Calculated properties

According to MACE-MPA-0 (machine-learned potential), ScInBiO2 (I4mm) (-1.2% biaxial strain in the (001) plane) has an atomic volume of 18.4 Å³ per atom. At the OFR2 level, BeAl2SiN4 (No. 121) shows an average electron effective mass of 0.38 m_e. At the r²SCAN level, ZrTa2C (No. 65) (+1% isotropic strain within the (001) plane) shows a cell parameter a of 4.883 angstrom, a b lattice parameter of 8.817 angstrom, a c lattice constant of 3.071 angstrom, a theoretical density of 11.68 g/cc, an average nearest-neighbor distance ⟨dNN⟩ of 2.218 angstrom and a minimum first-shell distance around C of 2.143 angstrom. According to AM05, WZr4TiN6 (No. 99) has a density of electronic states g(E) within roughly 0.4 eV on either side of the Fermi level of 0.440 states/eV per atom. According to GGA-PBEsol, GaAlP2 (No. 115) (-1.5% [100] uniaxial strain) has a total energy per atom referenced to zero strain of 1.960 meV per atom and a σ (uniaxial, tension positive) of -2.013 GPa. At the HSE level, Ca3CoO6 (C2/m) shows an atomic volume of 12.3 Å³ per atom. At the DFT-LDA level, MgSnP2O8 (No. 12) shows a calculated band gap of 3.00 eV. According to LC-ωPBE, ZnSnP2 (No. 115) has a calculated Eg^dir of 5.863 eV. As measured, ZnSnP2 (chalcopyrite, I-42d) has a band gap of 1.64 eV (photoelectrochemical measurement). At the HSE level, SrAg2GaGe (Imm2) (remark: doubtful: it includes the strain energy of another functional's geometry) shows a ΔEf of -0.31 eV/atom. According to DD-r²SCANH, Li2Ga2STe3 (No. 5) has a calculated Eg^dir of 3.156 eV. According to GGA-PBEsol, LaPdAuAg (No. 160) (remark: without LO-TO splitting) has a highest optical phonon frequency at Γ of 179 cm^-1. At the GGA-PBEsol level, cubic SrFeO3 (remark: without LO-TO splitting) shows a highest optical phonon frequency at Γ of 538 cm^-1. In the lab, it shows a highest zone-centre phonon of 559 cm⁻¹ (cubic perovskite, 300 K, far-infrared ellipsometry).